First-principles data

1. Ag2InGaTe4 (I-4): HSE calculated direct gap E$_{g}$^dir 1.10 eV, theoretical density 5.81 g cm⁻³, E$_{hull}$ (compound itself excluded from the hull) 1 meV per atom; vs measured: AgGa0.5In0.5Te2 (alloy, I-42d): band gap = 1.12 eV (film, 295 K, optical absorption edge)
2. BrClPd (P2$_{1}$, No. 4): HSE calculated direct gap E$_{g}$^dir 2.12 eV
3. KLuO$_{8}$S$_{2}$ (P$\bar{3}$m1, No. 164): HSE calculated direct gap E$_{g}$^dir 7.44 eV
4. NiTa2O6 (P42/mnm): GGA-PBE calculated direct gap E$_{g}$^dir 1.48 eV
5. BaHf$_{2}$K$_{2}$S$_{6}$ (C2/m, No. 12): r²SCAN calculated direct gap E$_{g}$^dir 2.77 eV
6. Na2YO(PO4) (P4/nmm): HSE calculated direct gap E$_{g}$^dir 5.61 eV
7. CaGd$_{2}$O$_{5}$Sr (Cmcm, No. 63): GGA-PBE calculated direct gap E$_{g}$^dir 3.37 eV
8. C$_{2}$MnN$_{2}$ (P4$_{2}$nm, No. 102): HSE calculated direct gap E$_{g}$^dir 5.23 eV
9. Li$_{2}$N$_{2}$Si (P4$_{2}$/nmc, No. 137): HSE calculated direct gap E$_{g}$^dir 4.51 eV
10. AsFe$_{2}$O$_{5}$ (I4$_{1}$md, No. 109): r²SCAN calculated direct gap E$_{g}$^dir 0.57 eV
11. aluminum vanadate (P2/c, No. 13), nonmagnetic calculation: r²SCAN calculated direct gap E$_{g}$^dir 1.84 eV
12. Ba$_{2}$CrO$_{6}$Os (P6$_{3}$/mmc, No. 194): r²SCAN+U calculated direct gap E$_{g}$^dir 1.26 eV
13. AgBr$_{2}$SSb (Cmcm, No. 63): HSE calculated direct gap E$_{g}$^dir 1.17 eV
14. Cs2AgGaF6 (R-3m): HSE calculated direct gap E$_{g}$^dir 4.94 eV
15. HfVF6 (Fm-3m): r²SCAN calculated direct gap E$_{g}$^dir 2.56 eV
16. ClMg$_{2}$N$_{4}$Y$_{3}$ (R$\bar{3}$m, No. 166): HSE calculated direct gap E$_{g}$^dir 2.40 eV
17. F$_{8}$PaSc (P4/mcc, No. 124): HSE calculated direct gap E$_{g}$^dir 6.11 eV
18. Cu$_{2}$O$_{7}$Ti$_{3}$ (C2/m, No. 12): HSE calculated direct gap E$_{g}$^dir 2.82 eV, theoretical density 3.72 g cm⁻³, E$_{hull}$ (compound itself excluded from the hull) 66 meV per atom
19. AgLuSe$_{2}$ (P2$_{1}$2$_{1}$2$_{1}$, No. 19): HSE calculated direct gap E$_{g}$^dir 2.04 eV
20. copper(I) sulfide (C2/c, No. 15): HSE calculated direct gap E$_{g}$^dir 1.72 eV; vs measured: Cu2S (γ (chalcocite), P21/c): smallest direct gap = 1.83 eV (film, 300 K, transmission and reflection)
21. Bi$_{3}$Cs$_{7}$Cu$_{2}$ (R$\bar{3}$m, No. 166): r²SCAN calculated direct gap E$_{g}$^dir 1.00 eV
22. RbLiZrF6 (P4/nmm): HSE calculated direct gap E$_{g}$^dir 8.97 eV
23. LiLuSeTe (P$\bar{3}$m1, No. 164): HSE calculated direct gap E$_{g}$^dir 2.35 eV
24. Ba$_{2}$F$_{6}$Ni (I4/mmm, No. 139): r²SCAN+U calculated direct gap E$_{g}$^dir 5.11 eV